Simulation summary

gallium aluminum nitride (Ga2AlN3) [No. 44] was studied in LDA, where its hole mass (harmonic mean over directions) equals 0.521 m_e.
Within PBE, the Co-Pt-Ni-Al compound CoPtNiAl3 [No. 99] is found to have a volume of 12.8 Å³/atom.
Within SevenNet-0 (machine-learned potential), LaRu2Si2 [I4/mmm] is found to have a volume of 18.0 Å³/atom.
titanium diantimonide [No. 140] ((001)-plane biaxial strain: +1%) was studied in PBEsol (remark: doubtful), where its density of states within about 0.2 eV of the Fermi level equals 0.285 states/eV per atom.
Within PBEsol, ordered KO3Br0.5Cl0.5 [No. 160] is found to have a formation energy of -0.80 eV/atom.
Within PBEsol, TaWN [P3m1] is found to have a density of states within about 0.2 eV of the Fermi level of 0.570 states/eV per atom, a mean Fermi velocity of 6.318 10⁵ m/s, a shear modulus (Hill average) of 105.1 GPa, a Young's modulus (Hill average) of 283.8 GPa, an elastic constant C11 of 444.9 GPa and an elastic constant C12 of 189.4 GPa.
In experiments on AlSb (zincblende, F-43m), the hole mass is 0.4 m_e (300 K). Within LDA, wurtzite aluminum antimonide is found to have a hole mass (harmonic mean over directions) of 0.199 m_e.
As measured, TaC (Fm-3m) at ambient pressure has a volume of 11.04 Å³/atom (diffraction). Within PBE, rock-salt tantalum carbide (at 2 GPa) is found to have a volume of 11.1 Å³/atom.
Within PBEsol, Ba2ZnTeO6 [Fm-3m] is found to have a volume of 13.4 Å³/atom.
Within PBEsol+D3, Al3PAsSb [Imm2] is found to have a hole mass (harmonic mean over directions) of 0.241 m_e.
Experiment gives Na (bcc, Im-3m) at ambient pressure a bulk modulus of 6.3 GPa. Within LDA, body-centered cubic sodium (at 8 GPa) is found to have a bulk modulus of 35 GPa.
Measurements on unstrained CoAl (Pm-3m) find a resistivity of 14 μΩ cm (295 K). CsCl-type cobalt aluminide ([001] axis strained uniaxially by +2%) was studied in PBEsol, where its resistivity at 300 K equals 4.5 μΩ cm.
layered LiRhO2 was studied in PBEsol, where its shear modulus (Hill average) equals 50.90 GPa, its Young's modulus (Hill average) equals 135.1 GPa, its elastic constant C11 equals 258.8 GPa, its elastic constant C12 equals 121.6 GPa and its elastic constant C13 equals 75.62 GPa.
Within WC, gallium yttrium nitride (GaYN2) [No. 115] is found to have a hole mass (harmonic mean over directions) of 1.365 m_e.
hafnium germanide (Hf2Ge) [No. 140] was studied in PW91, where its density of states within about 0.2 eV of the Fermi level equals 0.391 states/eV per atom.
Within PBE, hafnium titanium nitride (HfTi2N3) [No. 164] is found to have a density of states within about 0.2 eV of the Fermi level of 0.376 states/eV per atom.
When unstrained BaS (NaCl type, Fm-3m) is measured, the smallest direct gap is 3.94 eV (single crystal, 2 K, direct gap at X point). B1 barium sulfide ((110)-plane biaxial strain: -2.4%) was studied in HSE06, where its computed smallest direct gap equals 3.108 eV.
Ta2NbCN2 [No. 187] was studied in PBE, where its volume equals 11.1 Å³/atom.
When unstrained C (Fd-3m) is measured, the thermal conductivity is 2200 W/(m K) (300 K). When unstrained C (diamond, Fd-3m) is measured, the thermal conductivity is 2000 W/(m K) (293 K) and the thermal conductivity is 2000 W/(m K). Within PBEsol, diamond (carbon) ([001] axis strained uniaxially by +1.6%) is found to have a lowest optical phonon at the zone centre (negative if imaginary) of 1287 cm⁻¹, a mean lattice thermal conductivity at 300 K of 2226 W/(m K), a lattice thermal conductivity across the c axis at 300 K of 2225 W/(m K), a lattice thermal conductivity along the c axis at 300 K of 2228 W/(m K) and a mean lattice thermal conductivity at 300 K with a single isotope of each element of 3083 W/(m K).
Within GW (G₀W₀@PBEsol), LiNbO2 [P63/mmc] (at 16 GPa) is found to have a computed smallest direct gap of 2.546 eV.
Within PBEsol, Ga2AlP2N [No. 8] is found to have a longitudinal speed of sound in a polycrystal of 6.796 km/s, a transverse speed of sound in a polycrystal of 3.864 km/s and an elastic Debye temperature of 499.9 K.
Within PBEsol, lithium copper germanide (LiCu2Ge) [No. 225] is found to have a density of states within about 0.2 eV of the Fermi level of 0.231 states/eV per atom, a mean Fermi velocity of 10.79 10⁵ m/s, a shear modulus (Hill average) of 46.04 GPa, a Young's modulus (Hill average) of 120.5 GPa, an elastic constant C11 of 126.0 GPa and an elastic constant C12 of 93.93 GPa.
Experimentally, MgAg (Pm-3m) has a C44 of 48 GPa (B2, single crystal, 298 K). Within r2SCAN, B2 MgAg is found to have an elastic constant C44 of 54.43 GPa, a Drude plasma energy (mean over directions) of 8.605 eV, a resistivity times mean free path, ρλ (mean over directions) of 9.320 10⁻¹⁶ Ω m², a Poisson's ratio (Hill average) of 0.307, a longitudinal speed of sound in a polycrystal of 4.287 km/s and a transverse speed of sound in a polycrystal of 2.262 km/s.
Within PBEsol, CaAl2Si2-type BaMg2As2 [No. 164] is found to have a volume of 26.4 Å³/atom.